DFT results

| Crystal | Symmetry | Method | Result | measured |
|---|---|---|---|---|
| Sr2Cu3O4Br2 | I4/mmm | DFT-r2SCAN | computed lowest direct bandgap 1.19 eV | - |
| NaCrP2S6 | C2/c | r2SCAN+rVV10 | computed lowest direct bandgap 1.97 eV | - |
| CsAuHg | P4/nmm | DFT-HSE06 | computed lowest direct bandgap 0.43 eV | - |
| Rb2KLuBr6 | P21/c | DFT-HSE06 | computed lowest direct bandgap 5.89 eV | - |
| Mg3Hf2Nb2S8 | Cm | DFT-HSE06 | computed lowest direct bandgap 1.06 eV | - |
| CuCrS2 (copper chromium disulfide) | R3m | DFT-HSE06 | computed lowest direct bandgap 2.24 eV | CuCrS2 (R3m): smallest direct gap 1.21 eV (nanostructure, UV-vis-NIR absorption) |
| Cu2AlBS4 | I-42m | DFT-HSE06 | computed lowest direct bandgap 2.65 eV; mass per unit volume 3.73 g/cm³; energy above the convex hull of competing phases 54 meV per atom | - |
| LiNi3FeO5 | Cm | r2SCAN+U | computed lowest direct bandgap 2.47 eV | - |
| CaTa2O5Cl2 | I4/mmm | DFT-HSE06 | computed lowest direct bandgap 3.81 eV | - |
| Ca2CdSb2 | Cmc21 | DFT-HSE06 | computed lowest direct bandgap 1.24 eV; mass per unit volume 4.81 g/cm³; energy above the convex hull of competing phases -51 meV per atom | - |
| Ca2Y2Te5 | P-3m1 | DFT-HSE06 | computed lowest direct bandgap 2.49 eV | - |
| ordered Ge0.2Si0.8O2 | P4/mcc | DFT-r2SCAN | computed lowest direct bandgap 5.86 eV | - |